Calculated properties

Crystal  Space group  System  observed  Method  Remark  Result
LaYTi2O6  P4/mmm, No. 123  -  -  MACE-MPA-0 (machine-learned potential)  -  formation energy -3.24 eV per atom
GaAl5N3As3  P3m1, No. 156  -  -  r²SCAN  -  lowest optical phonon at the zone centre (negative if imaginary) 49.93 cm⁻¹
MgGeCSe  R3m, No. 160  -  -  LDA  -  formation energy 0.37 eV per atom
SnSi3C4  P3m1  +3% biaxial strain in the (0001) plane, other dimensions held  -  PBE  -  energy relative to the unstrained cell 29.74 meV/atom; mean in-plane stress, positive in tension 12.47 GPa
Hf5C5O2  C2/m, No. 12  -  -  PBEsol  -  mean distance from the C site to its first shell of neighbours 2.157 Å
ZrSiC2  R3m, No. 160  ε_[0001] = +0.75%, uniaxial  -  PBEsol  doubtful  mean electronic relative permittivity 14.92; long-wavelength refractive index (mean over directions) 3.862
YPt2PbP  P4/nmm, No. 129  -  -  PET-MAD-S 1.6 (machine-learned potential)  without LO-TO splitting  highest zone-center phonon frequency 288 cm⁻¹
Al4P2AsSb  Pmm2, No. 25  -  -  SevenNet-0 (machine-learned potential)  -  volume 23.3 Å³ per atom
SrSc2ZrO6  P4/mmm, No. 123  -  -  PBEsol  -  mean electron effective mass 0.76 electron masses
Cd3Zn3C2Se2  Cmm2, No. 35  -  -  PBE  -  computed band gap 0.00 eV
Pb3Si3N8  R3, No. 146  at the lattice parameters of Ge3Si3N8  -  PBEsol  -  hole mass (harmonic mean over directions) 1.170 m_e
BiInSe2Te  -  2D slab  -  SCAN  doubtful  ionization potential 6.12 eV
PbSiCSn  Pmm2, No. 25  -  -  vdW-DF-cx  -  formation energy 0.42 eV per atom
K4TiSe4  P-43m  -  -  PET-OMAD-S (machine-learned potential)  -  lowest optical phonon at the zone centre (negative if imaginary) 38.96 cm⁻¹
SnNbMoSe6  P3m1  at 4 GPa  -  SCAN  -  computed band gap 0.00 eV
calcium tungsten oxide  I4_1/a, No. 88  ε_biax = -2% in the (001) plane  unstrained CaWO4 (I41/a): density 6.06 g/cm³ (phosphor); unstrained CaWO4 (scheelite, I41/a): a = 5.24, c = 11.38 Å  PBE  -  lattice constant a 5.190 Å; lattice constant c 11.68 Å; density 6.081 g/cm³; mean distance to the nearest neighbour 1.902 Å; shortest distance from O to its first shell of neighbours 1.796 Å; longest distance from O to its first shell of neighbours 1.796 Å
Bi2Te2Se  -  2D slab, both in-plane lattice constants changed by +2%  -  PBEsol  -  electron affinity 4.90 eV
copper indium diselenide  P-4m2, No. 115  -  CuInSe2 (I-42d): volume 24.24 Å³/atom (diffraction)  PBEsol  -  volume 24.1 Å³ per atom
WMoGeSi3  Cm  +2% biaxial strain in the (001) plane  -  PBEsol  -  density of states within about 0.2 eV of the Fermi level 0.139 states/eV per atom; energy relative to the unstrained cell 16.18 meV/atom; mean in-plane stress, positive in tension 9.120 GPa
Ba3B2P4  P2_12_12_1, No. 19  -  -  PBE0@PBE  -  computed band gap 2.87 eV
BaSrZr2O6  I-42m, No. 121  -  -  PBEsol  -  mean electron effective mass 0.72 electron masses
In6VGe2O9  I4/mmm  -  -  PBE+U  -  volume 15.8 Å³ per atom
PbSnSTe  Pmm2, No. 25  -  -  LDA  without LO-TO splitting  highest zone-center phonon frequency 174 cm⁻¹
diamond-cubic Ge  Fd-3m  -  -  PW91  -  density of states within about 0.2 eV of the Fermi level 0.027 states/eV per atom
disilicon dinitride oxide  Cmc2_1, No. 36  ε_biax = +2% in the (100) plane  unstrained Si2N2O (Cmc21): volume 11.70 Å³/atom (diffraction)  PBEsol  -  volume 12.4 Å³ per atom
rutile titania  -  -  volume 10.41 Å³/atom (diffraction)  AM05  -  volume 10.4 Å³ per atom
lead scandium tantalate  Pmm2, No. 25  -  -  r2SCAN+rVV10  doubtful: it includes the strain energy of another functional's geometry  formation energy -2.65 eV per atom
MgZn4S5  R3m, No. 160  (0001) biaxial strain, ε_∥ = +3%, ε_⊥ = 0  -  PBE  -  lowest optical phonon at the zone centre (negative if imaginary) 45.39 cm⁻¹; mean electronic relative permittivity 5.566; long-wavelength refractive index (mean over directions) 2.359
LiAg5Ge2  Pm, No. 6  -  -  PBEsol  -  volume 16.2 Å³ per atom
InAlPAs  R3m  -1.5% biaxial strain in the (0001) plane  -  PBEsol  doubtful  mean electron effective mass 0.31 electron masses
Na2CsScF6  I4/m  -  -  LDA  -  volume 17.2 Å³ per atom
InBNAs  R3m, No. 160  -  -  PET-OMat-S (machine-learned potential)  without LO-TO splitting  highest zone-center phonon frequency 921 cm⁻¹